DFT results

Formula & Symmetry & Case & Functional & Theoretical E$_g$ (direct) [eV] & expt. \\
\hline
SbSeI & Pnma & - & r²SCAN+D3(BJ) & 1.684 & - \\
Sc4N2Te3 & Pnma & +1.5% uniaxial strain along [100] & r²SCANh & 1.855 & - \\
MgCu$_2$TiSe$_4$ & I$\bar{4}$ & - & DFT-PBEsol & 1.124 & - \\
In$_3$PAs$_2$ & Imm2 & - & hybrid DFT (HSE06) & 0.687 & In3PAs2 (alloy, F-43m): band gap = 0.7 eV (0 K, transmission edge and photoluminescence) \\
RaNiCl6 & R-3m & on the lattice of RaPdCl6 & r²SCANh & 1.030 & - \\
krypton & P6$_3$/mmc & - & DFT (LDA) & 6.832 & Kr (Fm-3m): band gap = 11.6 eV (exciton series limit in absorption and reflection) \\
La$_2$YIn$_3$S$_6$ & C2/m & +1.5% isotropic strain within the (010) plane & HSE12 & 2.539 & - \\
Mg$_3$CdZn$_3$O$_7$ & R3m & +2.4% (0001) biaxial strain, out-of-plane dimension fixed & DFT-PBEsol & 0.619 & - \\